DFT results

Compound	Symmetry	Case	Functional	Remark	Result	expt.
shandite-type In2Ni3S2	-	-	RPBE	-	electronic DOS in a window of about ±0.2 eV centered on the Fermi energy 0.462 states/eV per atom	-
rock-salt MgO	-	external pressure of 3 GPa	HSE06@PBE	-	computed lowest direct bandgap 6.664 eV	MgO (Fm-3m) at ambient pressure: band gap = 7.8 eV (direct)
TiWN2	P-6m2	-	DFT (PBEsol)	without LO-TO splitting	highest optical phonon frequency at Γ 627 cm⁻¹	-
zinc-blende SiGe	F-43m	-	DFT-LDA	-	V/N 21 Å^3/atom	-
ZnSiN2	R-3m	-	PBEsol on HSE06 bands+SOC	doubtful	direction-averaged μe at room temperature 138.6 cm2/V·s; 300 K electron mobility parallel to the basal plane 134.2 cm2/V·s; 300 K electron mobility along the crystallographic c-axis 147.5 cm2/V·s; mean electron mobility in the plane of strain at room temperature 134.2 cm2/V·s; μe,⊥(300 K) along the strain-plane normal 147.5 cm2/V·s	-
B2AsSb	P-4m2	-1.5% biaxial strain in the (001) plane	PET-OMAD-S+D3(BJ) (machine-learned potential)	-	V/N 15 Å^3/atom	-
Al5ZrTaTi	P4/mmm, no. 123	-	DFT (PBEsol)	-	electronic DOS in a window of about ±0.2 eV centered on the Fermi energy 0.389 states/eV per atom	-
AlMg	Fd-3m, no. 227	-	PET-OMat-S (machine-learned potential)	-	lowest Γ-point phonon frequency excluding acoustic modes (imaginary reported as negative) 157.6 cm⁻¹	-
B2 CsBr	-	external pressure of 8 GPa	GW (G0W0 from PBE)	-	computed lowest direct bandgap 6.075 eV	CsBr (CsCl type, Pm-3m) at ambient pressure: band gap = 7.3 eV (mostly low-temperature values)
2H-MoSSe	P63mc	-1% biaxial strain in the (0001) plane	rev-vdW-DF2	without LO-TO splitting	highest optical phonon frequency at Γ 434 cm⁻¹	MoSSe (Janus 2H-type monolayer, P3m1): highest zone-centre phonon = 441 cm⁻¹ (monolayer, 298 K, Raman)
C15 Mg2La	Fd-3m, no. 227	-	DFT (PBEsol)	-	orientationally averaged unscreened plasma frequency 3.520 eV; product of resistivity and electron mean free path, averaged over directions 15.38 10⁻¹⁶ Ω m²; Poisson's ratio (Voigt–Reuss–Hill average) 0.289; polycrystalline longitudinal sound velocity 4.049 km s⁻¹; shear sound speed (polycrystalline) 2.207 km s⁻¹; elastic Debye temperature θD 243.5 K	-
Ta3WC2	P3m1	-	r2SCAN meta-GGA	-	B0 286 GPa	-